Co2Rh (space group C2/m, no. 12) | DFT (PBEsol) | E_f: 0.08 eV atom⁻¹
beta-LiAl (space group Fd-3m) | DFT (PBEsol) (remark: without LO-TO splitting) | highest phonon wavenumber at q = 0 (without LO–TO splitting): 368 cm-1
B6O (space group R-3m), +1.6% uniaxial strain along [1-100] | HSE06@PBE | calculated band-gap energy: 2.79 eV
half-Heusler LiMgP (space group F-43m) | DFT-LDA | average volume per atom: 17.2 A^3/atom
SnSi5C6 (space group P3m1), -2.4% biaxial strain in the (0001) plane | DFT (PBE) | average volume per atom: 10.9 A^3/atom
MnRu (space group Pm-3m, no. 221) | PET-OMat-S (machine-learned potential) | bulk elastic modulus: 225 GPa
ordered PtGe0.25Si0.75 (space group Pm, no. 6), -0.5% biaxial strain in the (001) plane | DFT (PBE) | distance from Pt to its farthest first-shell neighbor: 3.037 Å | out-of-plane strain normal to (001): 0.499 %
GeHf5N8 (space group Pm, no. 6) | DFT (PBE) | mean distance between the hafnium site and the 4 closest atoms: 2.069 Å
SnTiBa2O6 (space group P4/mmm, no. 123), +2.4% biaxial strain in the (001) plane, other dimensions held | SCAN | E(ε) − E(0): 18.12 meV/atom | average in-plane stress (tensile positive): 8.738 GPa
Bi5SbTe6 (space group P3m1, no. 156) | GFN1-xTB (tight binding) | bulk elastic modulus: 73 GPa
Ti2ZrHf2N5 (space group Imm2, no. 44), +3% biaxial strain in the (001) plane | PET-OMAD-S (machine-learned potential) | E(ε) − E(0): 26.50 meV/atom | average in-plane stress (tensile positive): 12.85 GPa
TiSnPb2O6 (space group P4mm, no. 99), -1% uniaxial strain along [100] | DFT (PBEsol) | c lattice constant: 4.195 Å | density: 8.561 g/cm^3 | average nearest-neighbor distance ⟨dNN⟩: 2.047 Å | shortest O nearest-neighbour distance: 1.762 Å | distance from O to its farthest first-shell neighbor: 2.175 Å | avg. transverse strain εT: 0.351 %
CSi7 (space group Amm2, no. 38) | r2SCAN meta-GGA | distance from C to its farthest first-shell neighbor: 2.134 Å
PtIr (space group R-3m, no. 166) | revPBE | D(E) averaged from about 0.2 eV below to about 0.2 eV above EF: 1.415 states/eV per atom | Fermi-surface average of vF: 4.602 10⁵ m/s
Ti2ZrHfO8 (space group C222, no. 21), +0.8% uniaxial strain along [001] | DFT (PBEsol) | E(ε) − E(0): 0.329 meV/atom | σ (uniaxial, tension positive): 1.114 GPa
ZrTi2Ba3O9 (space group Cmmm, no. 65) | WC | average volume per atom: 13.3 A^3/atom
ordered Ta0.5Nb0.5P (space group Pmm2, no. 25) | DFT (PBEsol) | a: 3.285 Å | b: 3.318 Å | c lattice constant: 5.692 Å | density: 8.988 g/cm^3 | average nearest-neighbor distance ⟨dNN⟩: 2.519 Å | shortest P nearest-neighbour distance: 2.518 Å
Be3Na2S4 (space group P-6m2, no. 187), +2.4% biaxial strain in the (0001) plane, other dimensions held | DFT (PBE) | E(ε) − E(0): 11.70 meV/atom | average in-plane stress (tensile positive): 3.629 GPa
PtSb (space group P63/mmc), at 7.5 GPa | DFT-LDA | average volume per atom: 19.3 A^3/atom; vs experiment: PtSb (P63/mmc) at ambient pressure: volume = 20.10 Å³/atom (diffraction)
rhombohedral perovskite CuLaO3 | r2SCAN meta-GGA | E_f: -2.30 eV atom⁻¹
HfGeO4 (space group P-4m2, no. 115) | BLYP | E_f: -2.32 eV atom⁻¹
V2CrTa2N5 (space group P3m1, no. 156), +0.5% uniaxial strain along [0001] | DFT (PBEsol) | avg. transverse strain εT: -0.092 %
GaBAs2 (space group R3m, no. 160), +2% biaxial strain in the (10-10) plane | DFT (PBEsol) | c lattice constant: 18.85 Å | density: 5.118 g/cm^3 | average nearest-neighbor distance ⟨dNN⟩: 2.191 Å | shortest B nearest-neighbour distance: 2.089 Å | distance from B to its farthest first-shell neighbor: 2.255 Å | out-of-plane strain normal to (10-10): -1.107 %
NbAlPb2O6 (space group P4/mmm, no. 123) | AM05 | calculated minimum vertical band gap: 0.845 eV